Simulation summary

Within DFT-PBE, KNa5O3 (P21/m) is found to have a theoretical energy band gap of 1.54 eV.

Within r2SCAN+U, MnVO3F3 (R3, No. 146) is found to have a theoretical energy band gap of 2.10 eV.

Within DFT-HSE06, bulk Janus 3R-MoSeS is found to have a theoretical energy band gap of 1.40 eV. In the lab, MoSeS (P3m1) shows a band gap of 1.96 eV (film, 1 layer, 13 K, scanning tunnelling spectroscopy).

Within DFT-HSE06, Cs2BiCuBr6 (Fm-3m) is found to have a theoretical energy band gap of 1.65 eV.

Within DFT-PBE, Ta2WRuOs4B2 (P4/mbm, No. 127) is found to have a theoretical energy band gap of 0.00 eV.

Ni3CoO4 (R-3m) was studied in DFT-HSE06, where its theoretical energy band gap equals 3.84 eV.

Within DFT-HSE06, Sr2(PO4)F (I-42d, No. 122) is found to have a theoretical energy band gap of 6.77 eV.

Within r2SCAN+rVV10, YCuOSe (P4mm, No. 99) is found to have a theoretical energy band gap of 1.06 eV. Experiment gives YCuOSe (P4/nmm) an optical gap of 2.58 eV (polycrystal, bulk).

Within DFT-r2SCAN, PdCr2O4 (P-1, No. 2) is found to have a theoretical energy band gap of 0.86 eV.

Within r2SCAN+D4, Au12Se2S5 (P2) is found to have a theoretical energy band gap of 1.37 eV.

Tl2PbSnTe4 (I-42m, No. 121) was studied in DFT-HSE06, where its theoretical energy band gap equals 0.63 eV.

NaAlTe2 (Pna2_1, No. 33) was studied in DFT-HSE06, where its theoretical energy band gap equals 3.06 eV.

Within DFT-HSE06, Bi2RhS4Cl (C2/m, No. 12) is found to have a theoretical energy band gap of 1.35 eV.

Cu2SiSe3 (Cc, No. 9) was studied in HSE06 with spin-orbit coupling, where its theoretical energy band gap equals 1.38 eV.

Within DFT-HSE06, K3As11 (C2, No. 5) is found to have a theoretical energy band gap of 2.13 eV.

RbAgNd2Se4 (Cmcm, No. 63) was studied in DFT-PBE (remark: 4f levels left out), where its theoretical energy band gap equals 1.21 eV.

Within DD-r2SCANH, BeCO3 (P3_121, No. 152) is found to have a theoretical energy band gap of 10.65 eV.

Within DFT-HSE06, LiGdCl4 (I41/a) is found to have a theoretical energy band gap of 5.82 eV.

RbReO4 (I-42m) was studied in DFT-r2SCAN, where its theoretical energy band gap equals 4.76 eV.

ScMgSi (I4/mmm, No. 139) was studied in DFT-r2SCAN, where its theoretical energy band gap equals 0.00 eV.

Within DFT-r2SCAN, Cs2LiLaBi2 (Ibam, No. 72) (nonmagnetic calculation) is found to have a theoretical energy band gap of 1.12 eV.

Within r2SCAN+D4, (PH3S)(PH3Se) (P21) is found to have a theoretical energy band gap of 3.12 eV.

Within DFT-PBE, Pb3SiO5 (P-1, No. 2) is found to have a theoretical energy band gap of 1.80 eV.

Within HSEsol, BaCdSiS4 (I222, No. 23) is found to have a theoretical energy band gap of 3.69 eV.